Task: estimate the r2SCAN result for the La-Pd-Cu compound La4Pd5Cu2 (space group P2/m, #10).
Answer: volume per atom 22.2 Å³ per atom

Q: What does r2SCAN give for TlBa2RuO6 (space group Fm-3m)?
A: The volume per atom is 14.5 Å³ per atom.

Task: estimate the r2SCAN result for rubidium protactinium oxide (Rb4PaO5) (space group I4, #79).
Answer: volume per atom 21.3 Å³ per atom

Task: estimate the r2SCAN result for ordered IrSn0.5Si0.5 (space group Pmmn, #59).
Answer: volume per atom 16.8 Å³ per atom

Task: estimate the r2SCAN result for CeRhAl4Si2 (space group P4/mmm).
Answer: volume per atom 17.8 Å³ per atom

Q: What does r2SCAN give for niobium ruthenium boride (Nb2RuB2) (space group P4/mnc, #128)?
A: The volume per atom is 11.9 Å³ per atom.

Q: What does HSE06 give for GePN3 (space group Cc)?
A: The volume per atom is 12.0 Å³ per atom.

Task: estimate the r²SCAN+rVV10 result for Na5Sn2 (space group R-3m).
Answer: volume per atom 26.4 Å³ per atom

Task: estimate the r2SCAN result for the Ti-W-Cu compound TiWCu (space group P4/nmm, #129).
Answer: volume per atom 14.6 Å³ per atom

Task: estimate the r2SCAN result for the Li-Ir-In compound Li2IrIn (space group F-43m, #216).
Answer: volume per atom 15.4 Å³ per atom
When Li2IrIn (Fm-3m) is measured, the volume is 17.01 Å³/atom (diffraction).

Task: estimate the r2SCAN result for niobium aluminum carbide (Nb3AlC2) (space group P6_3/mmc, #194).
Answer: volume per atom 13.4 Å³ per atom

Q: What does r²SCAN+rVV10 give for Al2SbP (space group I-42d)?
A: The volume per atom is 24.4 Å³ per atom.

Q: What does r2SCAN give for the Ta-Nb-Au compound Ta2NbAu2 (space group I4/mmm, #139)?
A: The volume per atom is 17.6 Å³ per atom.

Q: What does r2SCAN give for the Mn-Fe compound Mn2Fe (space group I4/mmm, #139)?
A: The volume per atom is 13.0 Å³ per atom.

Task: estimate the r2SCAN result for Co3PdO6 (space group P2/m).
Answer: volume per atom 9.7 Å³ per atom

Q: What does r2SCAN give for the Ag-In compound Ag6In (space group R-3, #148)?
A: The volume per atom is 18.1 Å³ per atom.

Q: What does r2SCAN give for ilmenite-type MnSnO3?
A: The volume per atom is 12.0 Å³ per atom.
Experimentally, it has a volume of 12.02 Å³/atom (diffraction).

Q: What does HSE06 give for yttrium tungsten boride (YWB4) (space group Pbam, #55)?
A: The volume per atom is 10.5 Å³ per atom.

Q: What does r2SCAN give for the Hf-Ni-Au compound HfNiAu (space group P-6m2, #187)?
A: The volume per atom is 16.5 Å³ per atom.

Task: estimate the r2SCAN result for Co5Cu (space group Amm2).
Answer: volume per atom 10.8 Å³ per atom

Task: estimate the r2SCAN result for gallium selenide (Ga2Se5) (space group C2/m, #12).
Answer: volume per atom 26.5 Å³ per atom

Task: estimate the r2SCAN result for lanthanum scandium gallium oxide (La2Sc2Ga2O) (space group I4/mmm, #139).
Answer: volume per atom 22.5 Å³ per atom

Q: What does HSE06 give for Ag2 Cd1 Ge1 S1 Te3 (space group Cm, #8)?
A: The volume per atom is 29.8 Å³ per atom.

Q: What does r²SCAN+rVV10 give for the V-Ir compound VIr8 (space group I4/mmm, #139)?
A: The volume per atom is 13.9 Å³ per atom.

Q: What does r²SCAN+rVV10 give for hafnium germanide (Hf2Ge) (space group I4/mcm, #140)?
A: The volume per atom is 19.0 Å³ per atom.

Task: estimate the r2SCAN result for pyrochlore iridate Y2Ir2O7.
Answer: volume per atom 11.9 Å³ per atom

Q: What does r2SCAN give for Sc2ZnSi2 (space group C2/m)?
A: The volume per atom is 17.1 Å³ per atom.

Task: estimate the r2SCAN result for the V-Ni compound V3Ni7 (space group C2/m, #12).
Answer: volume per atom 11.0 Å³ per atom

Q: What does r2SCAN give for yttrium gallium phosphide (Y2GaP) (space group Cmcm, #63)?
A: The volume per atom is 23.6 Å³ per atom.

Q: What does r²SCAN+rVV10 give for ThTa2O7 (space group C2/m)?
A: The volume per atom is 12.4 Å³ per atom.

Q: What does r2SCAN give for Sr3Rh2Sb2 (space group Pbcm)?
A: The volume per atom is 26.7 Å³ per atom.

Q: What does r2SCAN give for InGa4 (space group Imma)?
A: The volume per atom is 20.0 Å³ per atom.